Computed values

According to r²SCANh, K7NaNb8O16F16 [P1] has a computed band gap with spin-orbit coupling of 4.25 eV, a density of 3.64 g/cm³ and an energy above competing phases of 0 meV/atom.
At the r²SCAN level, alpha-diarsenic tritelluride [C2/m] (temperature: 300, carriers: holes, doping: 19) shows a computed band gap with spin-orbit coupling of 0.40 eV. Experiment gives As2Te3 (C2/m) a band gap of 1.0 eV (298 K).
According to r²SCANh, Ir4Li5Sc4Sn5TiTl [I-4] has a computed band gap with spin-orbit coupling of 1.48 eV, a density of 8.91 g/cm³ and an energy above competing phases of 6 meV/atom.
According to HSE, Nb3O6Y [P-62m] has a computed band gap with spin-orbit coupling of 1.89 eV and an energy above competing phases of -47 meV/atom.
According to derived from HSE06 and from r²SCAN's bands fitted to HSE06's (with spin-orbit coupling), BaCa3Se4 [R-3m] (temperature: 300, bands: hse06, carriers: holes, doping: 19) has a computed band gap with spin-orbit coupling of 2.54 eV.
At the PBE0 level, BaGa4Nb4O24Sr7 [P-4] shows a computed band gap with spin-orbit coupling of 5.72 eV, a density of 6.02 g/cm³ and an energy above competing phases of 5 meV/atom.
At the r²SCAN's bands with HSE06's correction to the gap (with spin-orbit coupling) level, AgAlBeMgTe4 [I-4] (temperature: 300, carriers: holes, doping: 19) shows a computed band gap with spin-orbit coupling of 2.63 eV.
At the HSEsol level, Ba3N9ScTi3Y2 [C2/c] shows a computed band gap with spin-orbit coupling of 2.34 eV, a density of 5.62 g/cm³ and an energy above competing phases of 75 meV/atom.
At the r²SCAN+U level, Sr6PbFe4O10Cl6 [P-4m2] shows a computed band gap with spin-orbit coupling of 2.33 eV.
At the HSE level, Ba4KNb4O24Rb3Ti4 [Cm] shows a computed band gap with spin-orbit coupling of 3.82 eV.
At the r²SCAN's bands with HSE06's correction to the gap (with spin-orbit coupling) level, AgAs2 [P21/c] (temperature: 600, carriers: electrons, doping: 19) shows a computed band gap with spin-orbit coupling of 0.94 eV.
At the r²SCAN's bands with HSE06's correction to the gap (with spin-orbit coupling) level, Ga3AlO6 [Cm] (temperature: 300, carriers: electrons, doping: 19) shows a computed band gap with spin-orbit coupling of 4.56 eV. Experiment gives Al0.5Ga1.5O3 (alloy, monoclinic beta, C2/m) a band gap of 5.15 eV (film, XPS energy loss onset).
According to HSE, LiCu5HfWTe8 [Imm2] has a computed band gap with spin-orbit coupling of 1.10 eV and an energy above competing phases of 34 meV/atom.
According to HSE06 (with r²SCAN's spin-orbit coupling added), Cs8Cd9Te15 [Cm] (gap: HSE06, wavelength: 589, thickness: 500) has a computed band gap with spin-orbit coupling of 1.00 eV and a computed excess of the least direct gap over the band gap with spin-orbit coupling of 0.05 eV.
According to HSE, BiCs8O12Pb6Tl [R3] has a computed band gap with spin-orbit coupling of 1.64 eV, a density of 6.16 g/cm³ and an energy above competing phases of 11 meV/atom.
At the r²SCANh level, O6Sc2W [P2/c] shows a computed band gap with spin-orbit coupling of 4.44 eV and an energy above competing phases of 6 meV/atom.
At the derived from HSE06 and from r²SCAN's bands fitted to HSE06's (with spin-orbit coupling) level, gallium monophosphide (temperature: 300, bands: hse06, carriers: holes, doping: 19) shows a computed band gap with spin-orbit coupling of 2.23 eV. When GaP (F-43m) is measured, the band gap is 2.35 eV (zincblende, 0 K).
At the HSE level, Al5Ba2O16RbSi3 [P1] shows a computed band gap with spin-orbit coupling of 6.11 eV.
According to derived from HSE06 and from r²SCAN's bands fitted to HSE06's (with spin-orbit coupling), Pb2S5 [C2] (temperature: 300, bands: hse06, carriers: holes, doping: 19) has a computed band gap with spin-orbit coupling of 1.58 eV.
At the r²SCAN's bands with HSE06's correction to the gap (with spin-orbit coupling) level, As16Hg3Mg [P1] (temperature: 600, carriers: electrons, doping: 19) shows a computed band gap with spin-orbit coupling of 0.97 eV.
According to r²SCANh, Ga7N8Sc [Cm] has a computed band gap with spin-orbit coupling of 3.32 eV, a density of 5.74 g/cm³ and an energy above competing phases of 73 meV/atom.
At the HSE level, CeO16Th7 [Fm-3m] shows a computed band gap with spin-orbit coupling of 3.56 eV, a density of 9.77 g/cm³ and an energy above competing phases of 5 meV/atom.
At the r²SCAN's bands with HSE06's correction to the gap (with spin-orbit coupling) level, GaInK2Sn4 [Cc] (temperature: 600, carriers: holes, doping: 19) shows a computed band gap with spin-orbit coupling of 0.78 eV.
At the r²SCAN's bands with HSE06's correction to the gap (with spin-orbit coupling) level, CdTe2 [Pa-3] (temperature: 600, carriers: holes, doping: 19) shows a computed band gap with spin-orbit coupling of 1.00 eV. Experiment gives CdTe2 (Pa-3) a band gap of 1.08 eV (film, indirect gap).
At the HSE06 (with r²SCAN's spin-orbit coupling added) level, LuNbO3 [Ima2] (gap: HSE06, wavelength: 589, thickness: 500) shows a computed band gap with spin-orbit coupling of 2.20 eV and a computed excess of the least direct gap over the band gap with spin-orbit coupling of 0.03 eV.
According to HSE, Ge5O12Pb [P-31m] has a computed band gap with spin-orbit coupling of 2.14 eV.
According to derived from HSE06 and from r²SCAN's bands fitted to HSE06's (with spin-orbit coupling), wurtzite aluminium antimonide (temperature: 300, bands: hse06, carriers: holes, doping: 19) has a computed band gap with spin-orbit coupling of 1.39 eV. As measured, AlSb (phase not stated) has a band gap of 1.6 eV (indirect, conduction minimum near X).
At the HSE level, CdP14Sn [Pnma] shows a computed band gap with spin-orbit coupling of 2.02 eV.
According to r²SCANh, As10HgSi5Zn4 [C2] has a computed band gap with spin-orbit coupling of 1.83 eV, a density of 5.14 g/cm³ and an energy above competing phases of 10 meV/atom.
At the r²SCANh level, Cs4MgCd2BeAu4Te8 [C222] shows a computed band gap with spin-orbit coupling of 2.59 eV, a density of 5.93 g/cm³ and an energy above competing phases of 22 meV/atom.
According to HSE, Al2CoO18Sr6Ta3 [Immm] has a computed band gap with spin-orbit coupling of 4.21 eV.
According to HSE, HfO6TiTl4 [Amm2] has a computed band gap with spin-orbit coupling of 2.24 eV, a density of 7.27 g/cm³ and an energy above competing phases of 13 meV/atom.